Computed values

* rock-salt VC in Fm-3m: PBEsol elastic constant C44 195.4 GPa, Poisson's ratio (Hill average) 0.221, longitudinal speed of sound in a polycrystal 10.27 km/s, transverse speed of sound in a polycrystal 6.147 km/s, elastic Debye temperature 983.2 K [expt.: Poisson's ratio = 0.22 (cubic)]
* LiVF3 in P63/mmc, hexagonal: PBEsol (remark: not the ground state) density 2.361 g/cm³, mean distance to the nearest neighbour 1.851 Å, lattice constant a 5.674 Å, lattice constant c 5.795 Å, mean distance from the V site to its 6 nearest neighbours 2.070 Å
* Ge7Si3 in R3m, -3% uniaxial strain along [11-20]: Tersoff (force field) volume 21.4 Å³/atom
* NiAs-type CrTe, under biaxial strain of +1.2% in the (11-20) plane: PBE magnetic moment 1.76 μB/atom [expt.: unstrained CrTe (P63/mmc): saturation moment per atom = 1.25 μB]
* GeSi4C5 in Cm, monoclinic, under biaxial strain of +1.5% in the (100) plane: PET-OMat-S (machine-learned potential) energy relative to the unstrained cell 5.090 meV/atom, mean in-plane stress, positive in tension 4.905 GPa
* PbSnZr2O6 in P4/mmm, tetragonal: PBEsol lattice constant a 4.137 Å, lattice constant c 8.274 Å, density 7.088 g/cm³, mean distance to the nearest neighbour 2.238 Å
* MnZnTe2 in R-3m: PBEsol magnetic moment 0.95 μB/atom
* Au3Cu5Sn8 in Pm, monoclinic: PET-OMat-S (machine-learned potential) volume 21.1 Å³/atom
* HfTiSe2Te2, 2D sheet: LDA work function 5.13 eV
* CdGa2GeN4 in I-4, tetragonal, under biaxial strain of -1.5% in the (001) plane: WC electron effective mass 0.13 m_e
* Ga3InAs4 in P-43m, cubic: PET-OMAD-S (machine-learned potential) Vickers hardness (empirical estimate) 4.910 GPa, longitudinal speed of sound in a polycrystal 4.369 km/s, transverse speed of sound in a polycrystal 2.459 km/s, elastic Debye temperature 282.1 K
* AgCuAl4 in P4/mmm, tetragonal: SevenNet-l3i5 (machine-learned potential) lowest optical phonon at the zone centre (negative if imaginary) 102.0 cm⁻¹
* Ge8SSe7 in Cm, monoclinic, under biaxial strain of +1.6% in the (001) plane: rev-vdW-DF2 electron effective mass 0.27 m_e
* Fe8Co7Ni in P4/mmm, tetragonal, under biaxial strain of -1% in the (001) plane: MEAM (force field) energy relative to the unstrained cell 0.867 meV/atom, mean in-plane stress, positive in tension -1.156 GPa
* GeSi3O8 in C2: r2SCAN electron effective mass 0.58 m_e
* β-Si3N4, biaxially strained by +2.4% in the (0001) plane, cell otherwise fixed: PBEsol (remark: without LO-TO splitting) highest zone-center phonon 985 cm-1 [expt.: unstrained Si3N4 (P63/m): highest zone-centre phonon = 1047 cm⁻¹ (Raman)]